Calculated properties

[r²SCAN] WAl3 (I4/mmm): average volume per atom = 15 A^3/atom
[r²SCAN] Ca3SrTa2O9 (P-3m1): average volume per atom = 15 A^3/atom
[HSE] ZrIr6Al (P4/mmm), ε_[001] = +1%, uniaxial: average volume per atom = 15 A^3/atom
[r²SCAN+D3(BJ)] C7H9NO6S (P-1): average volume per atom = 9 A^3/atom; vs expt.: volume 9.66 Å³/atom (293 K, diffraction)
[GGA-PBEsol] Ca2Mg2SiGe (Pmc21): average volume per atom = 23 A^3/atom
[MACE-MPA-0 (machine-learned potential)] HfNbF6 (P4/mmm), P4/mmm order with 33% unlike pairs: average volume per atom = 19 A^3/atom
[GGA-PBEsol] Ni9InSn2 (P4/mmm): average volume per atom = 12 A^3/atom
[GGA-PBEsol] Hf6PtAl2 (P-62m): average volume per atom = 20 A^3/atom
[MACE-MPA-0 (machine-learned potential)] CoAu7Si2 (I4/mmm): average volume per atom = 18 A^3/atom
[GGA-PBEsol] ordered Ga2SiTe0.5Se0.5 (I-4), external pressure of 1 GPa: average volume per atom = 24 A^3/atom
[GGA-PBEsol] sigma-phase Ta2Al, ε_[100] = -0.5%, uniaxial: average volume per atom = 17 A^3/atom
[PET-OMat-S (machine-learned potential)] Ta2W3Mo2 (R-3m): average volume per atom = 17 A^3/atom
[GGA-PBEsol] Cu2GaAlSe4 (C2): average volume per atom = 21 A^3/atom
[BEEF-vdW] Ti3NiS6 (R-3), (0001) biaxial strain, ε = +0.8%: average volume per atom = 17 A^3/atom; vs expt.: unstrained Ti3NiS6 (R-3): volume 16.95 Å³/atom (diffraction)
[GGA-PBEsol] RhPdAs (P4/nmm): average volume per atom = 15 A^3/atom
[r²SCAN+SOC] SrNbS3 (Pm-3m): average volume per atom = 23 A^3/atom
[PET-OMat-S (machine-learned potential)] MgErCu2 (Fm-3m) (remark: not the ground state): average volume per atom = 18 A^3/atom
[GGA-PBEsol] CaBeAsH (P3m1): average volume per atom = 14 A^3/atom
[PET-MAD-S 1.6 (machine-learned potential)] Y3InN2 (P63/mmc), external pressure of 8 GPa: average volume per atom = 18 A^3/atom
[r²SCAN] MgZr2Pt9 (P4/mmm), (110) biaxial strain, ε = +1%: average volume per atom = 16 A^3/atom
[GGA-PBEsol] ordered In0.5Al0.25Ga0.25S (C2), external pressure of 6 GPa: average volume per atom = 20 A^3/atom
[GGA-PBEsol] BaSrCaFeO6 (F-43m): average volume per atom = 13 A^3/atom
[EAM (force field)] α2-trititanium aluminide, (11-20) biaxial strain, ε = +0.5%: average volume per atom = 17 A^3/atom; vs expt.: unstrained Ti3Al (P63/mmc): volume 16.72 Å³/atom (300 K, diffraction)
[r²SCAN] Ba2HfTaO6 (P4/mmm), (110) biaxial strain, ε = -1%: average volume per atom = 14 A^3/atom
[MACE-MPA-0 (machine-learned potential)] Ga2SnGeO7 (Cm): average volume per atom = 13 A^3/atom
[rev-vdW-DF2] ordered Ga2S0.5Se0.5Te2 (R3m): average volume per atom = 25 A^3/atom
[rev-vdW-DF2] ordered Ti0.8Zr0.2Se2 (P-3m1): average volume per atom = 22 A^3/atom
[HSE] Ti2RuNiAs2 (I-42d): average volume per atom = 16 A^3/atom
[r²SCAN] manganese(II) selenate (MnSeO4) (Cmcm): average volume per atom = 13 A^3/atom; vs expt.: MnSeO4 (Pnma): volume 13.39 Å³/atom (diffraction)
[DFT-LDA] Pb2Bi2S3Po2 (P-3m1): average volume per atom = 28 A^3/atom
[HSE] ordered Ba0.25Ca0.75S (Cmmm), P-1 atomic arrangement: average volume per atom = 26 A^3/atom
[GGA-PBEsol] SnSi4 (I-4m2), +1% biaxial strain in the (001) plane: average volume per atom = 23 A^3/atom